Formula  Space group  Case  measured  Theory  Remark  Result
tetragonal Ni2Si  I4/mmm  -  Ni2Si (orthorhombic, Pnma): resistivity = 25 μΩ cm (approximate)  DFT (r2SCAN)  -  phonon-limited resistivity at 300 K 5.3 μΩ cm
tetragonal TiLuN2  P4/mmm  -  -  DFT (PBEsol)  -  volume 11.1 Å³ per atom
cubic diamond (C)  -  ε = +1.6% along [001], all other strain components zero  -  RPBE  -  energy relative to the unstrained cell 4.514 meV/atom; uniaxial stress, positive in tension 16.08 GPa
CdTe  -  under uniaxial strain of +1.6% in the [110] direction  CdTe (F-43m): electron mobility = 1050 cm²/(V s) (300 K, undoped); unstrained CdTe (F-43m): hole mobility = 100 cm²/(V s) (maximum value)  PBEsol on HSE06 bands with spin–orbit coupling  -  electron mobility at 300 K (mean over directions) 1301 cm²/(V s); electron mobility at 300 K (along the stress) 1304 cm²/(V s); electron mobility at 300 K (across the stress, on average) 1300 cm²/(V s); hole mobility at 300 K (mean over directions) 120.4 cm²/(V s); hole mobility at 300 K (along the stress) 85.10 cm²/(V s); hole mobility at 300 K (across the stress, on average) 138.1 cm²/(V s)
Ru4Al3Si  Im-3m  -  -  DFT (LDA)  -  density of states within about 0.4 eV of the Fermi level 0.565 states/eV per atom; shear modulus (Hill average) 128.0 GPa; Young's modulus (Hill average) 327.9 GPa; highest zone-centre vibration of the computed cell 383.7 cm⁻¹; energy of mixing from RuAl and RuSi in the Pm-3m structure -40.72 meV/atom; Poisson's ratio (Hill average) 0.281
AlB2-type YB2  -  under uniaxial strain of +1% in the [11-20] direction  unstrained YB2 (P6/mmm): resistivity = 39 μΩ cm (298 K)  DFT (r2SCAN)  -  phonon-limited resistivity at 300 K 15.1 μΩ cm
L10 PtZn  P4/mmm  at 2.5 GPa  -  DFT (PBEsol)  -  density of states within about 0.2 eV of the Fermi level 0.215 states/eV per atom; mean Fermi velocity 11.47 10⁵ m/s; shear modulus (Hill average) 77.80 GPa; Young's modulus (Hill average) 208.5 GPa; elastic constant C11 355.8 GPa; elastic constant C12 123.0 GPa
tetragonal TiZrMoN3  I4mm  lattice fixed to that of HfZrTiN3  -  DFT (PBEsol)  -  mean distance to the nearest neighbour 2.128 Å; mean distance from the Mo site to its 6 nearest neighbours 2.230 Å
hexagonal ZnS  -  under uniaxial strain of +2.4% in the [0001] direction  unstrained ZnS (P63mc): C33 = 140 GPa (single crystal, ultrasonic), C44 = 28 GPa (single crystal, ultrasonic), Poisson's ratio = 0.31 (single crystal); unstrained ZnS (sphalerite, F-43m): longitudinal speed of sound = 5.36 km/s  DFT (PBEsol)  -  elastic constant C33 146.5 GPa; elastic constant C44 28.13 GPa; energy relative to the unstrained cell 3.826 meV/atom; uniaxial stress, positive in tension 3.031 GPa; Poisson's ratio (Hill average) 0.301; longitudinal speed of sound in a polycrystal 5.370 km/s
rhombohedral BiNaTe2  R-3m  -  -  rev-vdW-DF2  -  volume 33.6 Å³ per atom
YAlN2  P3m1  +3% biaxial strain in the (0001) plane  -  DFT (r2SCAN)  -  electron effective mass 0.24 electron masses
calcite CaCO3  -  under uniaxial strain of +1.5% in the [0001] direction  CaCO3 (calcite, R-3c): highest zone-centre phonon = 1440 cm⁻¹ (powder, film, micro-Raman)  DFT (PBEsol)  without LO-TO splitting  highest zone-center phonon 1429 cm⁻¹
niningerite (MgS)  -  -  volume = 17.61 Å³/atom (diffraction)  revPBE  -  volume 18.3 Å³ per atom
orthorhombic CsO  Immm  +1.2% isotropic strain within the (001) plane  -  HSE06@PBE  -  calculated band gap 3.32 eV
cubic MoTa3  Fm-3m  -  -  DFT (PBE)  -  volume 17.6 Å³ per atom
cubic Na2O  Fm-3m  -  -  DFT (PBEsol)  without LO-TO splitting  highest zone-center phonon 281 cm⁻¹
α-B  R-3m  -2.4% biaxial strain in the (10-10) plane, other dimensions held  B (amorphous): smallest direct gap = 2.08 eV (298 K, onset of direct absorption, tentative assignment, 0.37 um film, optical absorption)  DFT (LDA)  -  calculated smallest direct gap 1.649 eV
cubic Ti3ZrN4  Pm-3m  -  -  DFT (PBE)  -  density of states within about 0.2 eV of the Fermi level 0.417 states/eV per atom
delta′-NbN  P63/mmc  at 4 GPa  -  DFT (r2SCAN)  -  resistivity times mean free path, ρλ (in the basal plane) 28.33 10⁻¹⁶ Ω m²; resistivity times mean free path, ρλ (along c) 19.82 10⁻¹⁶ Ω m²
ScBO3  R-3c  on the lattice of LuBO3  -  DFT (PBEsol)  -  hole mass (harmonic mean over directions) 1.751 m_e
hawleyite (CdS)  -  +0.75% isotropic strain within the (110) plane  unstrained CdS (P63mc): Debye temperature = 215 K (from elastic constants, low-temperature limit, T = 0); unstrained CdS (hexagonal, point group 6mm, P63mc): transverse speed of sound = 1800 m/s, or 1.8 km/s (single crystal, shear mode); unstrained CdS (wurtzite, P63mc): longitudinal speed of sound = 4.24 km/s  DFT (PBEsol)  -  longitudinal speed of sound in a polycrystal 4.160 km/s; transverse speed of sound in a polycrystal 1.923 km/s; elastic Debye temperature 220.9 K
body-centered cubic Ta  -  -  shear modulus = 69.2 GPa (bcc, polycrystal, 298 K), Young's modulus = 185 GPa (annealed), C11 = 266.7 GPa (single crystal, 300 K), C12 = 160.9 GPa (bcc, 298 K), C44 = 82.5 GPa (at 25 °C, by ultrasonic pulse superposition, on a single crystal), Poisson's ratio = 0.35 (bcc, soft annealed)  PET-OMat-S (machine-learned potential)  -  shear modulus (Hill average) 34.41 GPa; Young's modulus (Hill average) 97.27 GPa; elastic constant C11 226.3 GPa; elastic constant C12 167.9 GPa; elastic constant C44 38.42 GPa; Poisson's ratio (Hill average) 0.413
Cu3Au-type Cu3Pd  -  +1.6% isotropic strain within the (001) plane  -  DFT (PBEsol)  -  lowest optical phonon at the zone centre (negative if imaginary) 143.2 cm⁻¹; resistivity from phonons at 300 K (in the basal plane) 2.742 μΩ cm; resistivity from phonons at 300 K (along c) 2.542 μΩ cm; electron-phonon coupling constant λ 0.111; electrons' mean free path at 300 K 34.12 nm
hexagonal AuScGe  P6_3mc  under 10 GPa  -  DFT (PBE)  -  calculated band gap 0.00 eV
cubic OsHf  Pm-3m  -  -  DFT (PBEsol)  -  bulk modulus 246 GPa
pyrite-type Bi2Pt  -  -  -  DFT (PBEsol)  without LO-TO splitting  highest zone-center phonon 145 cm⁻¹
cubic OsZr  Pm-3m  -  -  DFT (PBEsol)  -  density of states within about 0.2 eV of the Fermi level 0.240 states/eV per atom; shear modulus (Hill average) 105.3 GPa; Young's modulus (Hill average) 273.2 GPa; elastic constant C11 386.8 GPa; elastic constant C12 144.3 GPa; elastic constant C44 95.76 GPa
trigonal Ga3Ni2  P-3m1  -  -  DFT (PBEsol)  -  density of states within about 0.2 eV of the Fermi level 0.273 states/eV per atom; Drude plasma energy (mean over directions) 5.507 eV; Drude plasma energy (in the basal plane) 5.903 eV; Drude plasma energy (along c) 4.614 eV; resistivity times mean free path, ρλ (mean over directions) 12.77 10⁻¹⁶ Ω m²; resistivity times mean free path, ρλ (in the basal plane) 11.25 10⁻¹⁶ Ω m²
fluorite-type PtGa2  Fm-3m  +3.38% shear strain between [110] and [001]  -  DFT (PBEsol)  -  mean distance to the nearest neighbour 2.553 Å; shortest distance from Pt to its first shell of neighbours 2.553 Å; longest distance from Pt to its first shell of neighbours 2.574 Å
B2 MgSc  -  -  -  DFT (LDA)  -  density of states within about 0.2 eV of the Fermi level 1.233 states/eV per atom; mean Fermi velocity 2.953 10⁵ m/s; Drude plasma energy (mean over directions) 4.258 eV; resistivity times mean free path, ρλ (mean over directions) 9.779 10⁻¹⁶ Ω m²
cubic ZnBa  Pm-3m  -  -  PET-OMAD-S (machine-learned potential)  -  longitudinal speed of sound in a polycrystal 2.883 km/s; transverse speed of sound in a polycrystal 1.712 km/s; elastic Debye temperature 177.9 K
icosahedral boron arsenide (B6As)  -  -  B6As (R-3m): smallest direct gap = 3.46 eV (film, room-temperature spectroscopic ellipsometry)  hybrid DFT (HSE06)  -  calculated smallest direct gap 3.577 eV